With DFT-HSE06, we obtain for a neutral Ge interstitial in KGeCl3 (P-1) (30-atom cell) a calculated widest gap near the Fermi level of 2.647 eV and a calculated gap between filled and empty levels of 2.647 eV.
Calculations on neutral antisite Sn on the As sublattice (next to 3 Sn) in K2PbSnAs2 (P3m1) (24 atoms per supercell) with DFT (LDA) yield a calculated widest gap near the Fermi level of 0.365 eV and a calculated gap between filled and empty levels of 0.000 eV.
With N12, we obtain for a Ta dopant on an Al site in AgAlTe2 (I-42d) (substituted fraction x = 1/8) (remark: doubtful) a calculated widest gap near the Fermi level of 0.853 eV. Experiment gives undoped AgAlTe2 (I-42d) a band gap of 2.3 eV.
Calculations on TaNbO5 (Pm) with HSE03 yield a calculated widest gap near the Fermi level of 2.842 eV and a calculated gap between filled and empty levels of 2.842 eV.